We ran DFT-r2SCAN on orthorhombic In1 O5 Ru1 Sr1 (Pna21) and found that its ΔHf is -1.89 eV per atom.
We ran DFT-r2SCAN on SrAg2O2 (I41/amd) and found that its ΔHf is -1.28 eV per atom.
We ran DFT-r2SCAN on tetragonal Al3 Co2 Mn2 (I4/mmm) and found that its B0 is 121 GPa.
When rhombohedral Hf1 Mn1 Zn2 (R-3m) is calculated with DFT-r2SCAN, the ΔHf is -0.19 eV per atom.
We ran DFT-HSE06 on tetragonal Al1 Na3 O12 Ru2 Si2 (I41/acd) and found that its calculated Eg^dir is 2.32 eV.
We ran r2SCAN+U on Zn11Fe2O14 (R3m) and found that its calculated Eg^dir is 1.45 eV.
We ran DFT-r2SCAN on monoclinic B1 W4 Y1 (C2/m) and found that its ΔHf is -0.10 eV per atom.
We ran DFT-r2SCAN on orthorhombic Fe1 Li3 N2 (Pmna) and found that its mean atomic volume is 9.1 Å³ per atom.
We ran DFT-r2SCAN on orthorhombic C1 Ti3 (Immm) and found that its mean atomic volume is 14.6 Å³ per atom.
When monoclinic Ag1 B1 Se3 Zn1 (Pc) is calculated with r2SCAN+rVV10, the density ρ is 5.78 g cm⁻³, the E_hull (compound itself excluded from the hull) is 39 meV/atom and the E_coh is 3.56 eV per atom.
We ran PBEsol+DMFT at 600 K with a fixed double counting, paramagnetic on orthorhombic C2 Fe1 Y1 (Amm2) (double counting: fixed, bands: pbesol, kelvin: 600) and found that its DMFT gap in the paramagnetic phase is 0.0 eV, its mass enhancement m*/m from DFT+DMFT is 1.61, its Sommerfeld parameter γ per f.u. in dynamical mean-field theory (DMFT) is 13.4 mJ/(mol K²), its max. long-lived local moment mz (DMFT, PM phase) is 0.61 Bohr magnetons and its largest instantaneous local magnetic moment along one axis from DMFT is 1.85 Bohr magnetons.
As measured, Ca1 N2 Si1 (Pbca) has a volume of 12.11 Å³/atom (150 K, diffraction). When orthorhombic Ca1 N2 Si1 (Cmce) is calculated with DFT-r2SCAN, the mean atomic volume is 12.6 Å³ per atom.
When monoclinic Fe2 Rh3 Si1 (C2/m) is calculated with DFT-r2SCAN, the density ρ is 9.56 g cm⁻³, the E_hull (compound itself excluded from the hull) is 32 meV/atom, the E_coh is 5.51 eV per atom and the DOS(EF) is 0.36 per eV per atom.
When orthorhombic Ca1 Cs3 In1 Sn3 (Pnma) is calculated with DFT-HSE06, the calculated Eg^dir is 1.20 eV and the calculated band gap in the presence of spin-orbit coupling is 1.19 eV.
When tetragonal Ga2 Ge1 Mg1 N4 (I-42m) is calculated with DFT-r2SCAN, the mean atomic volume is 11.5 Å³ per atom.
When orthorhombic B2 Ir11 Rh1 Sc2 Sn2 (Pmm2) is calculated with DFT-r2SCAN, the ΔHf is -0.49 eV per atom.
We ran r2SCAN+U on hexagonal Mg1 O2 Ti1 (P63/mmc) and found that its ΔHf is -2.78 eV per atom.
We ran DFT-r2SCAN on cubic Mn2 Ni1 S4 (Fd-3m) and found that its net spin moment is 0.86 Bohr magnetons per atom.
When Fe4Rh3Pd (P4/mmm) is calculated with DFT-r2SCAN, the net spin moment is 2.09 Bohr magnetons per atom.
We ran DFT-r2SCAN on orthorhombic Cu1 O4 Rb2 V1 (Pnma) and found that its density ρ is 3.72 g cm⁻³, its E_hull (compound itself excluded from the hull) is 31 meV/atom and its E_coh is 4.74 eV per atom.
We ran r2SCAN+rVV10 on triclinic Cu2 F1 P1 (P-1) and found that its mean atomic volume is 13.2 Å³ per atom.
We ran r2SCAN+rVV10 on NaLiS (P4/nmm) and found that its G-modulus is 27 GPa and its tensile modulus is 66 GPa.
When monoclinic Ba4 Gd3 O15 Y5 (Pm) is calculated with DFT-r2SCAN, the ΔHf is -3.42 eV per atom.
When rhombohedral Br2 Ca2 S1 (R-3m) is calculated with DFT-r2SCAN, the density ρ is 3.09 g cm⁻³, the E_hull (compound itself excluded from the hull) is 10 meV/atom and the E_coh is 4.32 eV per atom.
When monoclinic Co1 K3 O17 Si2 Ta4 (C2/m) is calculated with DFT-r2SCAN, the density ρ is 6.80 g cm⁻³, the E_hull (compound itself excluded from the hull) is 79 meV/atom and the E_coh is 6.35 eV per atom.
We ran r2SCAN+U on orthorhombic Cr1 H1 O2 (Pmn21) and found that its current spin polarization along the optimal direction is 0.00 %, its maximum altermagnetic splitting ΔE_max is 0.00 eV, its mean altermagnetic band splitting is 0.000 eV and its energy of the lowest non-altermagnetic order relative to the lowest altermagnetic order is -19.1 meV per magnetic atom.
We ran r2SCAN+rVV10 on tetragonal Au1 In1 Mg1 Se2 (I4/mmm) and found that its mean atomic volume is 21.4 Å³ per atom.
When the (110) cubic Co2 Si1 Zn1 surface (Fm-3m) is calculated with DFT-r2SCAN, the surface energy is 1.81 J m-2.
We ran DFT-r2SCAN on monoclinic N3 Sn1 Sr2 Y1 (P21/m) and found that its ΔHf is -0.92 eV per atom.
We ran r2SCAN+rVV10 on MgAl2TeSe3 (Pnma) and found that its B0 is 55 GPa.
We ran DFT-PBEsol on monoclinic Au1 Bi1 Ce1 O6 Sr1 (Pm) and found that its density ρ is 8.30 g cm⁻³ and its E_hull (compound itself excluded from the hull) is 67 meV/atom.
When trigonal Br2 Lu2 Si1 (P-3m1) is calculated with r2SCAN+D4, the ΔHf is -1.50 eV per atom.